K3H5P4O14 [C2/c] by r2SCAN meta-GGA -> first-order pressure coefficient of the electronic gap 137 meV/GPa, theoretical dE_g/d ln V -3.21 eV, theoretical dE_g^dir/d ln V -3.46 eV, bulk modulus of elasticity 23.5 GPa
Y2Ga5Al [I4/mmm] by r2SCAN meta-GGA -> absorption cross section per particle volume (C<sub>abs</sub>/V) for a small sphere immersed in water, 400 to 700 nm 9.7 μm²/μm³, absorption cross section per particle volume (C<sub>abs</sub>/V) for a small sphere immersed in water, 700 to 1350 nm 3.9 μm²/μm³
CaAl<sub>2</sub>GeO<sub>6</sub> [#15] by r2SCAN meta-GGA -> m*<sub>DOS</sub> (electrons) 0.47 m_e, effective DOS N<sub>c</sub> (T = 300 K) 8.2e+18 cm^-3, energy of the next conduction band above the lowest one 1.86 eV, effective mass of holes 4.8 m_e, m<sub>h</sub>* (DOS) 6.9 m_e, 300 K effective density of valence-band states N<sub>V</sub> 4.5e+20 cm^-3
Li2MnV(PO4)2 [P21/m] by r2SCAN+U -> m*<sub>DOS</sub> (electrons) 0.59 m_e, effective DOS N<sub>c</sub> (T = 300 K) 1.1e+19 cm^-3, ΔE to next CB (same spin) 0.49 eV, effective mass of holes 13 m_e, m<sub>h</sub>* (DOS) 13 m_e, 300 K effective density of valence-band states N<sub>V</sub> 1.2e+21 cm^-3
Pt(NH<sub>3</sub>)<sub>4</sub>Cl<sub>2</sub>·4NH<sub>3</sub> [#14] by r2SCAN+rVV10 -> V/N 9.2 Å³ per atom; vs experimental value: volume 9.59 Å³/atom (123 K, diffraction)
V<sub>2</sub>Pd<sub>9</sub>Al [#123] by r2SCAN meta-GGA -> maximum ρλ over the transport axes 46.6 ×10⁻¹⁶ Ω m²
KYRuH<sub>6</sub> [#216] by HSE06 hybrid DFT -> theoretical E<sub>g</sub>^dir 3.74 eV, theoretical E<sub>g</sub>^SOC 3.58 eV
Na<sub>2</sub>S<sub>2</sub>O<sub>7</sub> [#2] by r2SCAN meta-GGA -> elastic stiffness constant C<sub>44</sub> 19.6 GPa, elastic stiffness constant C<sub>55</sub> 12.4 GPa, elastic stiffness constant C<sub>66</sub> 16.8 GPa, elastic stiffness constant C<sub>14</sub> 2.6 GPa, elastic stiffness constant C<sub>15</sub> 1.9 GPa, elastic stiffness constant C<sub>16</sub> 0.2 GPa
Na<sub>2</sub>GeTeS<sub>4</sub> [#82] by r2SCAN meta-GGA -> avg. Bader charge (Na) 0.86 e, avg. Bader charge (Ge) 1.40 e, avg. Bader charge (Te) 0.58 e, avg. Bader charge (S) -0.92 e
MgNiAl<sub>4</sub>O<sub>8</sub> [#160] by r2SCAN+U -> V/N 9.4 Å³ per atom
MnPtZn<sub>4</sub> [#65] by r2SCAN meta-GGA -> absolute local spin moment on Mn including SOC 3.92 μ_B
NiZnSb [F-43m] by r2SCAN meta-GGA -> absorption cross section per particle volume (C<sub>abs</sub>/V) for a small sphere immersed in water, 400 to 700 nm 12 μm²/μm³, absorption cross section per particle volume (C<sub>abs</sub>/V) for a small sphere immersed in water, 700 to 1350 nm 11 μm²/μm³
InSb<sub>2</sub>S<sub>4</sub>I [#12], Mössbauer signal from 121Sb nuclei by r2SCAN+rVV10 -> Sb isomer shift δ (vs. InSb) -6.99 mm/s, nuclear quadrupole coupling constant of antimony 6.37 mm/s, V<sub>zz</sub>(Sb) -14.5 ×10²¹ V/m², quadrupole asymmetry parameter for antimony 0.49
TiV2Mo5 [I4/mmm] by r2SCAN meta-GGA -> lightness (L*) 82, CIELAB a* -1, CIELAB b* 2, chroma in the CIE L*a*b* colour space 2
MnPdAuZn [#119] by r2SCAN meta-GGA -> mean Mn Bader volume 11.1 Å³, mean Pd Bader volume 17.2 Å³, mean Au Bader volume 20.0 Å³, mean Zn Bader volume 12.0 Å³
Y<sub>2</sub>Ru<sub>3</sub>Zn [#166] by r2SCAN meta-GGA -> V<sub>zz</sub>(Y) -1.95 ×10²¹ V/m², quadrupole asymmetry parameter for yttrium 0.00, V<sub>zz</sub>(Ru) -4.68 ×10²¹ V/m², quadrupole asymmetry parameter for ruthenium 0.71, abs(C<sub>Q</sub>) for Ru 52.1 MHz, highest nuclear quadrupole resonance frequency of ruthenium 14.4 MHz